## HoInCl6 [R-3]
r2SCAN+rVV10 results
enthalpy of formation: -2.03 eV per atom

## CaBe2Ge2-type YIr2Si2, compare: structure
RPBE results
RPBE equilibrium volume: 17.08 A^3/atom
RPBE formation energy: -1.041 eV per atom
measured: volume = 16.12 Å³/atom (293 K, diffraction)

## CeRhSb [Pnma, no. 62]
r2SCAN results
enthalpy of formation: -1.09 eV per atom

## Pt2BeZn [Fm-3m], (110) surface
PBE results
electron work function: 5.08 eV

## 7 µm of 3C-AlGaN2, doped to 1e16 cm⁻³
PBE electron-phonon scattering with PBE bands corrected to HSE06, in an energy-diffusion equation results
drift velocity of electrons at breakdown: 0.929 10⁷ cm/s

## Ir Σ5(310) with B and H
VASP (PBEsol) results
boundary energy σ_GB: 0.011 J/m2
grain boundary expansion: 0.632 Å

## surface composed of F–Si–CH2–Si–Cl dimers
Quantum ESPRESSO (PBE, equivalent core) results
Si 2p core-level shift of the right atom: 0.99 eV

## Cs3AlTe3 [P21/c]
r2SCAN+rVV10 results
volume: 44.3 A^3/atom
measured: volume = 44.95 Å³/atom (293 K, diffraction)

## TlSnCl3 (thallium trichlorostannate) [Pnma, no. 62]
r2SCAN+rVV10 results
volume: 29.8 A^3/atom

## SiO2: α-quartz with 2 C, 1 N and 1 H added, and 2 Si removed, structure 092478
r2SCAN results
energy change from the start: -0.79 eV

## MgBi [R-3m, no. 166]
r2SCAN results
density: 6.65 g/cm^3
signed distance to the hull of all other phases (positive above): 52 meV/atom
atomization energy per atom: 2.21 eV per atom
total density of states (TDOS) at E_F: 0.16 per eV per atom

## +2% strained Pd(111) with a surface layer of Pt and a subsurface layer of Ir
Our DFT code (PBE) results
lowest swap energy with the first subsurface layer: 0.27 eV
signed deviation of OH from the scaling relation: 0.10 eV
overpotential for ORR: 0.817 V
hydrogen evolution reaction (HER) overpotential: 0.31 V